DFT results

formula, space group, system, expt., method, remark, result
NaInCl₄, Pbcn, -, -, r²SCAN+rVV10, -, energy of formation -1.7 eV per atom
Ca₄Sb₃, I4̄3d, -, -, r²SCAN+rVV10, -, energy of the cheapest swap of two unlike atoms 2.00 eV
HfNI, R3̄m, -, -, r²SCAN+rVV10, -, density 8.58 g/cm³; energy above competing phases 40 meV/atom; cohesive energy 5.95 eV/atom
Sc₄ZrN₅, I4/mmm, -, -, r2SCAN meta-GGA, -, energy of formation -2.2 eV per atom
Cs₁₂FeIr₃F₂₈, Immm, -, -, HSE06 hybrid DFT, -, volume 22 Å³ per atom
LiCuIn₂Te₄, I4̄, -, -, HSE06 hybrid DFT, -, calculated band gap 1.6 eV
Lu₄AlN₃(101̄3) surface, P6₃/mmc, -, -, r2SCAN meta-GGA, perhaps lowered by a distortion, surface energy 1.7 J/m²
D022 HfGa₃, -, -, -, r2SCAN meta-GGA, -, density 9.59 g/cm³; energy above competing phases -37 meV/atom; cohesive energy 4.13 eV/atom; states at Fermi level 0.24 per eV per atom
Al₂SnO₄, Ama2, -, -, HSE06 hybrid DFT, -, volume 14 Å³ per atom
RuO2, P42/mnm, face: (0 0 1), -, DFT (PBEsol), -, share of the equilibrium shape on {001} 0.0 %
orthorhombic SiS2, Ibam, -, volume 24.65 Å³/atom (diffraction), HSE06+D3, -, volume 23 Å³ per atom
Mg₂GeSe₄, I4̄2m, -, -, r²SCAN+rVV10, -, density 3.83 g/cm³; energy above competing phases 56 meV/atom; cohesive energy 3.57 eV/atom
In₃₁NbTe₁₆Se₃₂, Cm, -, -, r²SCAN+rVV10, -, bulk modulus 18 GPa
WS₇F₄₈, Im3̄m, -, -, rev-vdW-DF2, -, calculated band gap 4.8 eV
CaZrV₂O₈, I4̄m2, -, -, r²SCAN+rVV10, -, flatness of the equilibrium shape 1; share of the equilibrium shape on its main form of face 73 %; mean surface energy of the equilibrium shape 0.91 J/m²; formation energy of a 5 nm particle -3.001 eV per atom; sphericity of the equilibrium shape 0.82
LiSr₂Ga₇(112) surface, P4̄m2, -, -, r2SCAN meta-GGA, -, adsorption energy of whole H2 in r2SCAN -0.09 eV
cubic spinel CdIn₂O₄, -, -, -, HSE06 hybrid DFT, -, energy of formation -1.5 eV per atom
LiIn₅S₈, F4̄3m, -, -, HSE06 hybrid DFT, -, calculated band gap 1.7 eV
Pt₄Cu₃Ge(114) surface, I4/mmm, -, -, r2SCAN meta-GGA, "on (114), O next to Cu, H to Pt", barrier to splitting gaseous H2O in r2SCAN 0.37 eV; barrier to splitting adsorbed H2O in r2SCAN 0.82 eV; transition-state energy for splitting H2O in r2SCAN 0.37 eV
Pr7YNi8Bi8, F-43m, -, -, HSE06 hybrid DFT, 4f levels left out, calculated band gap 0.4 eV
NaInW₂O₈, P2/c, -, -, r²SCAN+rVV10, or more, electron mass in the heaviest direction 50 mₑ
Hf₄N₃(101̄7) surface, R3m, -, -, the study of adsorption in HSE06 (starting from r²SCAN's structures), on one of two sides that nearly tie, adsorption energy of H by HSE06 -1.16 eV
pyrite-type MgTe₂, -, -, -, HSE06 hybrid DFT, -, net moment 0.0 μB per atom
Y₂Ni₃Si₅, Ibam, -, -, r2SCAN meta-GGA, -, bulk modulus 143 GPa
Sc5Te2, Cmcm, -, -, r2SCAN meta-GGA, the magnetic order is undecided, net moment 0.2 μB per atom
TiNb, Cmmm, -, -, r2SCAN meta-GGA, -, elongation of the equilibrium shape 1.01; flatness of the equilibrium shape 1.024; share of the equilibrium shape on its main form of face 35 %; mean surface energy of the equilibrium shape 2.07 J/m²; formation energy of a 5 nm particle 0.334 eV per atom; sphericity of the equilibrium shape 0.96
Mn3Co4Ga, I4/mmm, "(100) surface, slab: large", -, r2SCAN meta-GGA, -, adsorption energy of C by r2SCAN 1.08 eV; adsorption energy of CO by r2SCAN -2.09 eV; adsorption energy of C less that of CO by r2SCAN 3.17 eV
WZn₃, Pm3̄m, -, -, r2SCAN meta-GGA, -, energy of formation 0.1 eV per atom
Cu₆ZnO₈(110) surface, Fm3̄m, -, -, r2SCAN meta-GGA, -, work function 5.6 eV
Sc₅Pb₃(101̄0) surface, P6₃/mcm, -, -, r2SCAN meta-GGA, -, surface energy 1.2 J/m²
CaSb₂F₈, C2/m, -, -, HSE06 hybrid DFT, -, calculated least direct gap 5.98 eV
Ru₂Ge₃, P4̄c2, point defect Bᵢ, -, r2SCAN meta-GGA, may include the filling of a band, binding energy of one added B atom -2.80 eV